{"compound": "K2LiNbO4", "space_group": "Amm2", "method": "r²SCAN", "volume [Å³ per atom]": 15.4}
{"compound": "gallium(III) selenide", "space_group": "R3m", "method": "r²SCAN+rVV10", "volume [Å³ per atom]": 23.4, "experimental value": "Ga2Se3 (Cc): volume = 24.56 Å³/atom (diffraction)"}
{"compound": "MgNiB", "space_group": "Pnma", "method": "PBEsol", "volume [Å³ per atom]": 11.5}
{"compound": "β-CsH3Si", "method": "r²SCAN+rVV10", "volume [Å³ per atom]": 20.4}